DFT (PBE) gives cubic Ru2VGe (space group Fm-3m, no. 225) a ΔHf of -0.34 eV per atom.

MS2 predicts that orthorhombic indium(I) bromide (InBr) (space group Cmcm, no. 63) has a ΔHf of -0.62 eV per atom. When it is measured, the formation enthalpy is -0.907 eV/atom (298 K).

MS2 gives spinel CuV2S4 a ΔHf of -0.90 eV per atom.

revPBE+D3 gives monoclinic cadmium tetraphosphide (CdP4) (space group P2_1/c, no. 14) a ΔHf of -0.05 eV per atom.

B3LYP gives β-K2SO4-type barium orthosilicate a ΔHf of -3.22 eV per atom. In experiments on it, the formation enthalpy is -544.8 kcal/mol, or -3.375 eV/atom.

PBE0 predicts that orthorhombic CsHoZnTe3 (space group Cmcm, no. 63) has a ΔHf of -1.31 eV per atom.

AM05 predicts that beta-Ga2Se3 (space group Cc) has a ΔHf of -0.57 eV per atom. When Ga2Se3 (phase not stated) is measured, the formation enthalpy is -406 kJ/mol.

HSEsol gives helvine (Be3Mn4Si3O12S) a ΔHf of -2.62 eV per atom.

PET-OMat (a learned potential that was trained on PBE), at its own relaxed structure and not DFT's predicts that cubic CeRh3 (space group Pm-3m, no. 221) has a ΔHf of -0.61 eV per atom.

BLYP predicts that Ba2CoWO6 (space group Fm-3m) has a ΔHf of -2.42 eV per atom.

MS2 predicts that C15 ScIr2 (space group Fd-3m) has a ΔHf of -0.72 eV per atom. As measured, it has a formation enthalpy of -199 kJ/mol (by direct synthesis calorimetry).

vdW-DF-cx predicts that B2 RuGa has a ΔHf of -0.28 eV per atom. Experimentally, it has a formation enthalpy of -70.8 kJ/mol (powder, high-temperature direct synthesis calorimetry).